formula, symmetry, system, functional, remark, result, experimental value
HfZrTc₂, "Fm-3m, no. 225", (210)-oriented surface, DFT (r2SCAN), -, work function 3.9 eV, -
ZnAl2GeN4, I-42m, -, DFT (r2SCAN), -, bulk elastic modulus 200 GPa, -
Cu₆MoO₈, "Pm-3, no. 200", -, hybrid DFT (HSE06), -, formation enthalpy -0.8 eV per atom, -
Ni2SiO4, Fd-3m, -, DFT (r2SCAN), -, volume per atom 9 Å³ per atom, "volume = 9.30 Å³/atom (296 K, diffraction)"
Pa₃Ge, "Pm-3m, no. 221", -, DFT (r2SCAN), -, mass density 14.19 g/cm3; cohesive energy 6.07 eV per atom; DOS(E_F) 1.87 per eV per atom, -
C15 TiCr₂, -, -, DFT-PBEsol, -, net spin moment 0.0 μB per atom, -
Tm₂SnTe, "I4₁/amd, no. 141", -, hybrid DFT (HSE06), 4f levels left out, calculated band gap 0.0 eV, -
TlV₄O₁₀, "C2/m, no. 12", "neutral vacancy on the oxygen sublattice (v(O)), oxygen chemical potential at its upper limit", r2SCAN+U, -, ΔE_f 2.0 eV, -